Calculations on Zr2AgAuZn4 (Amm2) with MACE-MPA-0 (machine-learned potential) yield a min. optical phonon freq. at Γ (imag. as negative) of 53.21 cm^-1.

With DFT (PBEsol), we obtain for K2CaPbI6 (Fm-3m) a median optical excitation energy of 5.207 eV.

With r2SCAN meta-GGA, we obtain for SrPbMgH6 (P3m1) an optical absorption threshold at 10 per micron of 3.220 eV, an optical reflectance for 589 nm light of 22.46 %, a 589 nm refractive index of 2.802, an optical extinction coefficient at a wavelength of 589 nm of 0.000, a 193 nm refractive index of 1.455 and an optical extinction coefficient at a wavelength of 193 nm of 1.536.

With PET-OMat-S (machine-learned potential), we obtain for NbPt (Pnma) a min. optical phonon freq. at Γ (imag. as negative) of 36.47 cm^-1.

Calculations on C6H8Cl2N2Ni (P2/c) (at 6 GPa) with B3LYP yield a calculated smallest valence-to-conduction band gap at the same k-point of 3.655 eV.

With DFT (PBEsol), we obtain for CrN (P-6m2) an average volume per atom of 7.8 Å³ per atom. Experimentally, CrN (Fm-3m) has a volume of 8.92 Å³/atom (diffraction).

Calculations on Hg2Zn3S5 (R3m) with DFT (PBEsol) (remark: without LO-TO splitting) yield an ω_max(Γ) of 335 cm^-1.

With r2SCAN meta-GGA, we obtain for ordered TiP0.5Sb0.5 (P6_3/mmc) an average volume per atom of 18.0 Å³ per atom.